Calculated properties

[HSE06] GaAlPSb (Pmm2), -1.2% uniaxial strain along [010] (remark: doubtful: the step to a band edge, which was taken from another method's bands, may not hold here): theoretical minimum direct band gap = 1.044 eV
[HSE06] rock-salt CaSe (Fm-3m), +2.25% uniaxial strain along [001]: theoretical minimum direct band gap = 4.064 eV [observed: unstrained CaSe (NaCl type, Fm-3m): smallest direct gap 4.9 eV (single crystal, 2 K, direct gap at X point)]
[GW (G0W0 from PBE)] rock-salt RbH (Fm-3m): theoretical minimum direct band gap = 5.082 eV [observed: band gap 4.91 eV (powder, optical transmission)]
[HSE06] CdHgSe2 (P-4m2): theoretical minimum direct band gap = 0.349 eV
[PBEsol] anduoite (RuAs2), at 4 GPa: theoretical minimum direct band gap = 0.828 eV
[GW (G0W0 from PBE)] CuAu-ordered GaAlN2 (P-4m2): theoretical minimum direct band gap = 4.306 eV
[GW (G0W0 from PBE)] rock-salt CaS (Fm-3m), at 2 GPa: theoretical minimum direct band gap = 4.939 eV [observed: CaS (Fm-3m) at ambient pressure: smallest direct gap 5.34 eV]
[HSE06] half-Heusler TaFeSb (F-43m): theoretical minimum direct band gap = 2.471 eV
[PBE0@PBE] rhombohedral NaN3, at 2.5 GPa: theoretical minimum direct band gap = 6.477 eV
[GW (G0W0 from PBEsol)] c-BN, at 8 GPa: theoretical minimum direct band gap = 11.19 eV [observed: BN (hexagonal (h-BN), P63/mmc): smallest direct gap 6.4 eV (film, 300 K, photocurrent spectroscopy)]
[WC] LiBC (P63/mmc), +0.5% uniaxial strain along [1-100]: theoretical minimum direct band gap = 1.352 eV
[HSE06] wurtzite CdS: theoretical minimum direct band gap = 2.275 eV [observed: band gap 2.42 eV (wurtzite, at Γ)]
[WC] LiPGeO4 (I-4), on the lattice of LiBGeO4: theoretical minimum direct band gap = 2.580 eV
[LDA] inverse perovskite LiBaF3, +3% uniaxial strain along [001]: theoretical minimum direct band gap = 6.403 eV [observed: unstrained LiBaF3 (Pm-3m): band gap 9.8 eV]
[AM05] ScCl3 (scandium chloride) (Pm-3m): theoretical minimum direct band gap = 3.117 eV
[LAK] KNbO2 (potassium niobium oxide) (P63/mmc): theoretical minimum direct band gap = 1.856 eV
[GW (G0W0 from PBE)] B2NP (P3m1): theoretical minimum direct band gap = 1.958 eV
[HSE06] marcasite-type FeSe2, -1.2% biaxial strain in the (100) plane: theoretical minimum direct band gap = 2.045 eV
[LDA] half-Heusler ScPdSb, at 1.5 GPa: theoretical minimum direct band gap = 1.291 eV
[PBEsol] rock-salt BaS, at 1.5 GPa: theoretical minimum direct band gap = 2.053 eV [observed: BaS (NaCl type, Fm-3m) at ambient pressure: smallest direct gap 3.94 eV (single crystal, 2 K, direct gap at X point)]
[GW (G0W0 from PBE)] HAlO2 (Pmn21), -1.5% biaxial strain in the (001) plane: theoretical minimum direct band gap = 9.182 eV
[GW (G0W0 from PBE)] zinc-blende CdSe (F-43m): theoretical minimum direct band gap = 1.266 eV [observed: band gap 1.7 eV (sphalerite, 300 K, direct)]
[PBE] ordered Sc0.25Al0.5Ga0.25N (R-3m): theoretical minimum direct band gap = 2.212 eV
[r2SCAN] cubic KTaO3, +1.2% biaxial strain in the (001) plane: theoretical minimum direct band gap = 3.165 eV [observed: unstrained KTaO3 (Pm-3m): smallest direct gap 4.35 eV (single crystal, spectroscopic ellipsometry)]